Simulation summary

1. yttrium iron garnet (Y₃Fe₅O₁₂), face: (1 1 0): DFT (r2SCAN) OH adsorption free energy 0.91 eV
2. MgGa₂SiN₄ [I4̄2m]: hybrid DFT (HSE06) E_f -0.88 eV/atom
3. SrAl₂Se₄ (strontium aluminum selenide) [Cccm]: DFT (r2SCAN) shear modulus G 21 GPa, elastic modulus 53 GPa
4. SnVO₄ (tin vanadium oxide) [Cmmm], (010) surface: r2SCAN+U+rVV10 valence band maximum below the vacuum level 6.06 eV
5. KCuF₄ (potassium copper fluoride) [I4/mcm]: r2SCAN+U, for its lowest face surface energy γ 0.23 J/m2, surface ionization energy 8.78 eV
6. c-BN, Pt_B: the study of a defect (r2SCAN, against HSE06's band edges) ΔE_f of the defect at midgap under optimal growth conditions for its formation 12.55 eV
7. ordered In₀.₇₅Al₀.₂₅P [I4̄2m]: TASK calculated band gap 2.50 eV; vs experiment: In0.75Al0.25P (alloy, P63mc): band gap 2.05 eV (nanostructure, 300 K, cathodoluminescence)
8. intermetallic Ti₃Cd [Pm3̄m], (111) surface: r2SCAN+rVV10 work function Φ 4.48 eV
9. ZnSnAsP [I212121]: DFT (r2SCAN) cell volume per atom 23.9 Å³ per atom
10. ZrMoCr [Imma]: DFT (r2SCAN) particle elongation (Gibbs–Wulff construction) 1.04, flatness of the equilibrium crystal shape 1.01, mean surface energy of the equilibrium morphology 2.38 J/m2, energy of formation of a 5 nm nanocrystal 0.323 eV/atom, degree of sphericity of the equilibrium crystal habit 0.97
11. LaPd₂B₂C [I4/mmm], (110) surface: DFT (r2SCAN) work function Φ 3.59 eV
12. intermetallic Mn₂Pd₆Cu [P4₂/mnm]: DFT (r2SCAN) max. atomic moment 4.14 μ_B, saturation magnetisation μ_0M_s 0.00 T, magnitude of the spin polarisation P at the Fermi energy 0.00 %, energy of the lowest non-ferromagnetic order relative to the ferromagnetic state -63 meV per magnetic atom
13. Gd2MoO6 [C2/c], (42-1) surface: r2SCAN+U valence band maximum below the vacuum level 6.33 eV
14. Sc8C5 [C2/m], (20-1) surface: r2SCAN+rVV10 work function Φ 4.05 eV
15. intermetallic Nd₂Fe₄Co₁₃ [R3m], neutral V_Co: DFT (r2SCAN) (remark: 4f moments left out) change in net magnetic moment per vacancy -1.45 μ_B
16. Nd₂NI₃ [C2/m], (001) surface: r2SCAN+rVV10 surface energy 0.19 J/m2